Hf2WTiO8 (space group Cmm2), (100) surface, 10.0 Å film by PET-OMat-S (machine-learned potential) → E_surf 1.05 J/m2
S1 Te1 W1 (space group F-43m, No. 216), As-for-S substitution (AsS), substitution level 1/16 by r²SCAN+D3(BJ)-ATM (remark: doubtful: the cells may differ in a second way, such as a distortion that only some of them made, so their differences needn't come from the stated change) → density of states N(E) averaged over approximately EF ± 0.4 eV 0.551 states/eV per atom
As1 Mn2 Sb1 (space group P-6m2, No. 187), (11-20) facet, d_slab = 7.5 Å by PBEsol → workfunction 4.50 eV
Hf3 Te2 (space group I4/mmm, No. 139), Fe-for-Hf substitution (FeHf) (13-fold site), substitution level 1/15 by LDA → density of states N(E) averaged over approximately EF ± 0.4 eV 0.631 states/eV per atom, degree of spin polarisation around EF -1.56 %, total spin magnetic moment of the cell 1.786 Bohr magnetons, maximum local spin moment 2.129 Bohr magnetons
Pt2 Ta1 (space group Pnma, No. 62) by SevenNet-0 (machine-learned potential) → atomic volume 16.3 A^3/atom [experimental value: Pt2 Ta1 (Cmcm): volume = 15.90 Å³/atom (diffraction)]
KNaSn2Cl6 (space group R3), neutral Sn interstitial, 30-atom cell, from the pure elements by vdW-DF3-opt2 → formation energy E_f 1.29 eV
Mo4 V1 (space group C2/m, No. 12), (100) facet, d_slab = 12.6 Å by LDA → density of states N(E) averaged over approximately EF ± 0.2 eV 0.738 states/eV per atom
Cs2GeF2Cl4 (space group I4/mmm), (100) surface, 14.0 Å film by optPBE-vdW → ionization potential 6.89 eV